{"compound": "IrAgCo₆Ta₂Nb₂", "space_group": "No. 160", "system": "superlattice with 1/1 periodicity", "method": "MACE-MPA-0 (machine-learned potential)", "G_VRH [GPa]": 79.20, "aggregate Young's modulus Y (VRH) [GPa]": 212.4, "C11 [GPa]": 368.9, "C12 [GPa]": 184.3, "C13 [GPa]": 159.6, "C33 [GPa]": 280.9}
{"compound": "ordered Pd₂Al₁.₅Ga₁.₅", "space_group": "No. 10", "system": "superlattice with 1/1 periodicity", "method": "r2SCAN meta-GGA", "density ρ [g/cc]": 7.435, "average nearest-neighbor distance [Å]": 2.531, "a-axis length [Å]": 5.194, "unit-cell edge length b [Å]": 4.216, "lattice constant c [Å]": 7.300, "angle β between the conventional lattice vectors a and c [degrees]": 90.14}
{"compound": "ZnMnSr₂O₂SeS", "space_group": "No. 156", "system": "superlattice with 2/2 periodicity", "method": "DFT (PBEsol)", "net magnetic moment μ [μB per atom]": 0.62}
{"compound": "Cu₆PtNiIrCo", "space_group": "No. 1", "system": "superlattice with 2/2 periodicity", "method": "PBEsol+DMFT", "maximum dynamically screened moment of a d shell in the paramagnetic state [Bohr magnetons]": 1.090, "largest equal-time local magnetic moment of any d shell [Bohr magnetons]": 1.680, "ratio of the quasiparticle effective mass to the band mass": 2.096}
{"compound": "galena (lead sulphide)", "space_group": "No. 225", "method": "WC", "bulk modulus B [GPa]": 63, "experiment": "bulk modulus = 58.6 GPa (295 K, Voigt-Reuss-Hill average of measured elastic constants)"}
{"compound": "InTi₂", "space_group": "No. 63", "method": "r2SCAN meta-GGA", "DOS within ~0.4 eV of EF [states/eV per atom]": 0.951}
{"compound": "AlSe", "space_group": "I4/mmm", "method": "HSE06 hybrid DFT", "density ρ [g/cc]": 4.427, "average nearest-neighbor distance [Å]": 2.465, "a-axis length [Å]": 3.842, "lattice constant c [Å]": 10.77, "mean bond length at the Se site for 5-fold coordination [Å]": 2.682}
{"compound": "MoTi₄", "space_group": "No. 87", "method": "PET-MAD-S 1.6 (machine-learned potential)", "mean atomic volume [Å³ per atom]": 17.1}
{"compound": "AuSrP", "space_group": "No. 119", "method": "SevenNet-l3i5 (machine-learned potential)", "formation energy per atom [eV per atom]": -0.85}
{"compound": "Ti₂CaSrO₆", "space_group": "No. 123", "system": "superlattice with 1/1 periodicity", "method": "HSE06+BSE", "R at 589 nm [%]": 18.35, "RI at 589 nm": 2.498}
{"compound": "ordered PdAl₀.₅Ga₀.₅", "space_group": "No. 123", "system": "superlattice with 1/1 periodicity", "method": "DFT (PBEsol)", "DOS within ~0.4 eV of EF [states/eV per atom]": 0.361, "G_VRH [GPa]": 39.35, "aggregate Young's modulus Y (VRH) [GPa]": 109.3, "Hill-averaged Poisson ratio": 0.389, "longitudinal sound velocity vl (polycrystalline) [km s⁻¹]": 4.890, "transverse elastic wave velocity in the polycrystal [km s⁻¹]": 2.085}
{"compound": "RuSi₂", "space_group": "No. 123", "method": "PET-OMat-S (machine-learned potential)", "mean atomic volume [Å³ per atom]": 14.5}